First-principles data

cubic manganese hexafluorozirconate in Fm-3m, biaxial ε_∥ = +1%, (001) plane by PBE0 → largest spin moment on one atom 4.479 μB, energy relative to the unstrained cell 1.908 meV/atom, mean in-plane stress, positive in tension 1.685 GPa
SrTiF5 in C2/c, 3 GPa by r²SCAN → largest spin moment on one atom 0.751 μB
BaSrCrTaO6 in F-43m, 8 GPa by mBJ (remark: not the ground state) → largest spin moment on one atom 2.690 μB
nickel metasilicate in R-3 by HSE06 → largest spin moment on one atom 1.739 μB
CaVZnF6 in P312, biaxial ε_∥ = +1.2%, (0001) plane by CAM-B3LYP → largest spin moment on one atom 2.457 μB, energy relative to the unstrained cell 1.244 meV/atom, mean in-plane stress, positive in tension 1.249 GPa
RbErTe2 in R-3m by HSE06 → largest spin moment on one atom 3.013 μB
InFeF6 in P-1, uniaxial strain ε = -1% along [11-20] by r2SCAN+rVV10 → largest spin moment on one atom 4.185 μB, energy relative to the unstrained cell 0.165 meV/atom, uniaxial stress, positive in tension -0.394 GPa
NaFeO6Cl in P312 by PBEsol+SOC → largest spin moment on one atom 1.609 μB, largest orbital moment on one atom, in size 0.006 μB
CuSiO3 in Pmma, -1.5% uniaxial strain along [010] by rVV10 (remark: not the ground state) → largest spin moment on one atom 0.664 μB, energy relative to the unstrained cell 2.699 meV/atom, uniaxial stress, positive in tension -4.895 GPa
Cs2KMoBrF5 in I4mm by HSE06 → largest spin moment on one atom 1.981 μB
MnAl2S2Se2 in P1 by r²SCAN → largest spin moment on one atom 4.386 μB
NaBVO4 in I-4 by EV93 → largest spin moment on one atom 0.951 μB
barium iron tantalate in Fm-3m by BLYP (remark: not the ground state) → largest spin moment on one atom 4.020 μB
MgCdMn4Te6 in P3m1, in the MgCdZn4Te6 lattice by r²SCAN → largest spin moment on one atom 4.582 μB
AcCuSO6 in P312 by r2SCANh → largest spin moment on one atom 0.951 μB
orthorhombic copper metagermanate, biaxial ε_∥ = -0.5%, (001) plane by MGGAC (remark: not the ground state) → largest spin moment on one atom 0.735 μB
Cu2MoBr6 in R-3, biaxial ε_∥ = -1.2%, (0001) plane by HSEsol → largest spin moment on one atom 1.715 μB
NiAgC4N4 in Cmcm by HSE06+D3(BJ) → largest spin moment on one atom 0.585 μB
Au2RuBr6 in R-3 by r2SCAN+rVV10 → largest spin moment on one atom 0.701 μB
PrSF in P4/nmm by mBEEF → largest spin moment on one atom 1.920 μB
V2CdCl6 in C2/m by HISS (remark: not the ground state) → largest spin moment on one atom 2.671 μB
CuCrO2 in Cmcm, -3% uniaxial strain along [100] by HSE06 → largest spin moment on one atom 2.830 μB [experimental value: unstrained CuCrO2 (R-3m): ordered moment = 2.8 μB (single crystal, for Cr, 5 K, neutron diffraction)]
PtMnS4 in P2/m by r2SCAN+rVV10+SOC (remark: not the ground state) → largest spin moment on one atom 3.202 μB, largest orbital moment on one atom, in size 0.003 μB
thortveitite-type cobalt(II) pyroarsenate by HSE06 → largest spin moment on one atom 2.726 μB